SnSi₂Ge₃(112̄0) (P3m1, No. 156), H-capped slab of thickness 8.1 Å by DFT (PBEsol) → ionization potential (IP) 4.5 eV
HfOS (P213), (001) surface, 11.3 Å film by PW91 → ionization potential (IP) 5.1 eV
LiAgCl2 (R3m), (11-20) surface, 8.0 Å film by DFT (PBEsol) → ionization potential (IP) 6.5 eV
wurtzite cadmium monosulfide(112̄0), d_slab = 10.5 Å by DFT (PBE) → ionization potential (IP) 6.1 eV [experiment: CdS (P63mc): ionisation energy = 7.21 eV]
ordered Na₀.₇₅Li₀.₂₅I(101̄0) (R3̄m, No. 166), d_slab = 3.9 Å by WC → ionization potential (IP) 5.5 eV
α-stannous selenide (Pnma, No. 62), free-standing 2D crystal, 1 ML by DFT (LDA) → ionization potential (IP) 4.6 eV [experiment: SnSe (orthorhombic (GeS-type, Pnma)): ionisation energy = 4.92 eV ((100) face, XPS secondary cut-off)]
AsSbI6 (R3), sheet, 1 layer by PBEsol+D3(BJ) → ionization potential (IP) 5.8 eV
beta-NaFeO2-type magnesium silicon nitride(100), d_slab = 13.2 Å by AM05 → ionization potential (IP) 4.6 eV